Simulation summary

gallium monoxide (Pnnm) | r2SCAN+rVV10 | volume 14.9 Å³ per atom
ditantalum nitride (P-31m), NM calculation | r²SCAN | formation energy -1.03 eV per atom [experiment: Ta2N (P-31m): formation enthalpy = -270.7 kJ/mol (298.15 K, combustion bomb calorimetry)]
ZnGa2SnN4 (Pna21) | r²SCAN | volume 12.3 Å³ per atom
Zr8CoNi5Pd3Pb8 (R3m), (10-14) surface | GGA-PBEsol | surface energy 1.66 J/m²